C22H18 (P-1): theory against experiment

Volume: calculated: r²SCAN+rVV10 8.16 Å³/atom | expt.: 8.83 Å³/atom (293 K, diffraction)